{"compound": "α-quartz GeO2", "space_group": "No. 152", "method": "MACE-MPA-0 (machine-learned potential)", "volume [Å³/atom]": 14.4, "measured": "volume = 13.53 Å³/atom (diffraction)"}
{"compound": "NiPtAs4", "space_group": "P21/c", "method": "GGA-PBEsol", "lattice constant a [Å]": 5.847, "lattice constant b [Å]": 5.852, "lattice constant c [Å]": 5.858}
{"compound": "MnP-type PtSi(010) surface", "system": "5.4 Å slab", "method": "optB88-vdW", "remark": "doubtful: it includes the strain energy of another functional's geometry", "surface energy [J/m2]": 1.62}
{"compound": "Ti2SiO6", "space_group": "No. 5", "method": "rigid-ion Morse (force field)", "energy of mixing from SiO2 and TiO2 in the P3221 structure [meV/atom]": 15.91}